r2SCAN-L predicts that CdNbCu4 [F-43m] has a volume of 14.0 Å³ per atom. r2SCAN predicts that Na3PS4 [Pmn21] has a volume of 25.8 Å³ per atom. When Na3PS4 (P-421c) is measured, the volume is 21.44 Å³/atom (300 K, diffraction). LDA predicts that orthorhombic Ti$_{3}$ZrRu$_{4}$ [#47] has a volume of 14.5 Å³ per atom. PET-OMat-S+D3(BJ) (machine-learned potential) predicts that 3R-MoS2 [R3m] (+3% uniaxial strain along [0001]) has a volume of 18.0 Å³ per atom. Measurements on unstrained MoS2 (R3m) find a volume of 17.61 Å³/atom (diffraction). SG4 gives L12 VRh$_{3}$ a volume of 13.3 Å³ per atom. When it is measured, the volume is 13.55 Å³/atom (diffraction). SevenNet-0 (machine-learned potential) predicts that orthorhombic KNO$_{2}$ (potassium nitrite) [#44] has a volume of 19.6 Å³ per atom. Experimentally, KNO2 (Cm) has a volume of 18.41 Å³/atom (diffraction). LDA predicts that tetragonal Ba$_{2}$PtZnN [#123] has a volume of 24.1 Å³ per atom. PET-OMat-S (machine-learned potential) gives orthorhombic TiTaCo$_{2}$Si$_{2}$ [#38] (biaxially strained by -2.4% in the (010) plane) a volume of 13.2 Å³ per atom. PBEsol predicts that GaAl3N4 [P3m1] (-0.75% uniaxial strain along [0001]) has a volume of 10.7 Å³ per atom. LDA gives tetragonal InAs (indium arsenide) [#136] a volume of 28.7 Å³ per atom. When InAs (F-43m) is measured, the volume is 27.79 Å³/atom (diffraction). r2SCAN0 gives monoclinic SrCa$_{3}$Ge$_{2}$O$_{8}$ [#6] a volume of 12.0 Å³ per atom. r2SCAN predicts that monoclinic CsK$_{3}$Au$_{2}$Bi$_{2}$ [#6] has a volume of 37.9 Å³ per atom. LDA predicts that monoclinic BSF [#11] has a volume of 14.0 Å³ per atom. rVV10 predicts that monoclinic POFCl$_{2}$ [#14] (at p = 8 GPa) has a volume of 15.9 Å³ per atom. HISS gives orthorhombic TaVNi$_{6}$ [#65] (+2% [100] uniaxial strain) a volume of 11.3 Å³ per atom. LDA predicts that orthorhombic Zr$_{4}$C$_{3}$N [#65] has a volume of 12.3 Å³ per atom.